DFT results

Crystal	Symmetry	Functional	Result	experiment
orthorhombic iron disilicide	-	HSE06	lattice constant a 9.778 Å; lattice constant b 7.651 Å; lattice constant c 7.728 Å; density 5.148 g/cm³; mean distance to the nearest neighbour 2.295 Å; shortest distance from Si to its first shell of neighbours 2.293 Å	a = 9.879, b = 7.799, c = 7.839 Å (on the paper's own axes), density 4.75 g/cm³ (pycnometry)
Tl2CdGeO4	I-4	MACE-MPA-0 (machine-learned potential)	volume 18.6 Å³ per atom	-
CuNiSnSe4	Imma	PBEsol	density of states within about 0.4 eV of the Fermi level 0.415 states/eV per atom	-
Y5NbZn6	Immm	r²SCAN	calculated band gap 0.00 eV	-